Simulation summary

When ordered Sn$_{0.25}$Si$_{0.75}$ [R3m, rhombohedral] ([11$\bar{2}$0] axis strained uniaxially by +0.5%) is calculated with PET-OMAD-S (machine-learned potential) (remark: without LO-TO splitting), the highest phonon wavenumber at q = 0 (without LO–TO splitting) is 452 cm-1.
When K1 Li1 Nb1 O6 Ta1 [R3, rhombohedral] is calculated with SCAN, the V/N is 12 Å3/atom.
We ran DFT (r2SCAN) on Bi2 Br1 Cd2 I1 S4 [Cm, monoclinic] (biaxial ε$_{∥}$ = +2.4%, (001) plane) and found that its largest Cd–ligand distance in the first coordination shell is 2.989 angstrom and its out-of-plane strain normal to (001) is -2.088 %.
We ran SevenNet-0 (machine-learned potential) on Ge3 N2 P2 [Pm, monoclinic] and found that its enthalpy of formation is 0.1 eV per atom.
When alpha-titanium (biaxial ε$_{∥}$ = -0.8%, (0001) plane) is calculated with SevenNet-0 (machine-learned potential), the softest optical mode frequency at q = 0 (negative if unstable) is 58.79 cm-1.
When rock-salt NaCl [Fm-3m] (-1% uniaxial strain along [001]) is calculated with DFT-LDA, the V/N is 21 Å3/atom. In the lab, unstrained NaCl (Fm-3m) shows a volume of 21.99 Å³/atom (293 K, diffraction).
We ran DFT (PBE) on Ag6 C1 Se1 [P$\bar{6}$m2, hexagonal] and found that its unit-cell edge length a is 4.569 angstrom, its c-axis length is 8.109 angstrom, its calculated density is 8.363 g cm⁻³ and its mean nearest-neighbour (NN) spacing is 2.483 angstrom.
When Al1 Ga1 In2 O1 S5 [Cm, monoclinic] ([010] axis strained uniaxially by -3.6%) is calculated with DFT (r2SCAN), the unit-cell edge length a is 15.70 angstrom, the lattice parameter b is 3.455 angstrom, the c-axis length is 7.187 angstrom, the calculated density is 4.415 g cm⁻³, the mean nearest-neighbour (NN) spacing is 2.259 angstrom and the shortest S nearest-neighbour distance is 2.236 angstrom.
When rhombohedral perovskite potassium metaniobate is calculated with DFT (PBE), the V/N is 13 Å3/atom. In experiments on KNbO3 (P4mm), the volume is 12.98 Å³/atom (diffraction).
We ran DFT (PBEsol) on Cu2 Ge1 Hg1 S4 [I$\bar{4}$2m, tetragonal] (using the Cu$_{2}$FeGeS$_{4}$ cell parameters) and found that its calculated direct band gap is 0.408 eV. Experimentally, unstrained Cu2 Ge1 Hg1 S4 (high-temperature orthorhombic, Pmn21) has a band gap of 1.6 eV.
When Al1 B3 N4 [Imm2, orthorhombic] (at 1.5 GPa) is calculated with r2SCAN+D3(BJ), the largest N–ligand distance in the first coordination shell is 1.561 angstrom and the volumetric strain is -4.021 %.
When ZnSnO$_{3}$ (zinc tin trioxide) [R32, rhombohedral] (at 15 GPa) is calculated with PBE0@PBE, the calculated bandgap energy is 4.2 eV. Measurements on ZnSnO3 (R-3) at ambient pressure find a band gap of 3.7 eV (powder, optical absorption).
We ran Tersoff (force field) on 3C-carborundum [F$\bar{4}$3m, cubic] (remark: without LO-TO splitting) and found that its highest phonon wavenumber at q = 0 (without LO–TO splitting) is 990 cm-1. In the lab, it shows a highest zone-centre phonon of 797.5 cm⁻¹ (3C (zinc blende), 292 K, FTIR reflectance).
We ran SevenNet-l3i5 (machine-learned potential) on Lu1 Y1 [Pm$\bar{3}$m, cubic] (remark: without LO-TO splitting) and found that its highest phonon wavenumber at q = 0 (without LO–TO splitting) is 103 cm-1.
We ran HSE03 on a 2D sheet of Pt1 Sn1 Te4 (in-plane strain: +1.2%, biaxial) and found that its calculated direct band gap is 0.792 eV.
We ran GFN1-xTB (tight binding) on SnSi4C5 [P3m1] (+1.6% biaxial strain in the (0001) plane) and found that its V/N is 12 Å3/atom.
We ran DFT (r2SCAN) on Au1 Mn1 Ni2 [Pmm2, orthorhombic] and found that its net magnetic moment μ is 1.3 μB per atom.
We ran DFT (PBE) on ordered Hf$_{0.5}$Zr$_{0.5}$O$_{2}$ [P$\bar{4}$m2, tetragonal] (biaxial ε$_{∥}$ = -0.8%, (110) plane) and found that its strain energy is 1.943 meV atom⁻¹ and its direction-averaged in-plane stress σ$_{ip}$ (positive for tension) is -3.187 GPa.
When Al1 In2 N3 [I$\bar{4}$m2, tetragonal] is calculated with PW91, the V/N is 14 Å3/atom.
We ran PET-OMAD-S (machine-learned potential) on NiAs$_{2}$ (nickel diarsenide) [C2/c, monoclinic] ([001] axis strained uniaxially by +2%) (remark: without LO-TO splitting) and found that its highest phonon wavenumber at q = 0 (without LO–TO splitting) is 304 cm-1.
We ran DFT (PBE) on Co2 Sn1 V1 [Fm$\bar{3}$m, cubic] and found that its net magnetic moment μ is 0.8 μB per atom. Measurements on it find a saturation moment per atom of 0.3 μB (L2_1).
When TaVRu2 [P4/mmm] is calculated with DFT (PBE), the enthalpy of formation is -0.3 eV per atom.
We ran MACE-MPA-0 (machine-learned potential) on LiNbO3-type magnesium metasilicate ([0001] axis strained uniaxially by +3%) and found that its V/N is 9 Å3/atom. Experiment gives unstrained MgSiO3 (Pbca) a volume of 10.42 Å³/atom (diffraction).
When Co2 Pd1 Si6 [P$\bar{3}$m1, trigonal] is calculated with PW91 (remark: doubtful: it includes the strain energy of another functional's geometry), the enthalpy of formation is -0.4 eV per atom.
We ran PBE+D3(BJ) on LiBS$_{2}$ (lithium metathioborate) [R3m, rhombohedral] and found that its harmonic average of the effective mass of holes over crystal directions is 0.798 m0.
We ran DFT (PBEsol) on Hf1 O8 Ti1 Zr2 [Pmm2, orthorhombic] and found that its enthalpy of formation is -3.4 eV per atom.
When a 2D sheet of Pt2 S2 Se3 Sn1 Te1 is calculated with hybrid DFT (HSE06) (remark: doubtful), the E$_{vac}$ − E$_{CBM}$ is 4.5 eV.
We ran WC on C5 Hf1 Ti3 W1 [R3m, rhombohedral] (biaxial ε$_{∥}$ = -1.5%, (0001) plane) and found that its calculated bandgap energy is 0.0 eV.
When Cd3 Se2 Te1 [Cmc2$_{1}$, orthorhombic] (uniaxial strain ∥ [100]: -3.6%, transverse dimensions constant) is calculated with bond-order (force field), the softest optical mode frequency at q = 0 (negative if unstable) is 50.83 cm-1.
When Sc2ZnSi [P4/mmm] is calculated with DFT-LDA, the mean density of states in a window of roughly ±0.2 eV centred on E$_{F}$ is 0.644 states/eV per atom and the mean magnitude of the group velocity on the Fermi surface is 2.907 10⁵ m/s.
We ran DFT (PBEsol) on GeSi2N4 [Pm] (+3% uniaxial strain along [010]) and found that its V/N is 11 Å3/atom.
We ran PET-OMat-S (machine-learned potential) on Al1 In1 P1 Sb1 [Pmm2, orthorhombic] (using the GaAlPSb cell parameters) (remark: without LO-TO splitting) and found that its highest phonon wavenumber at q = 0 (without LO–TO splitting) is 423 cm-1.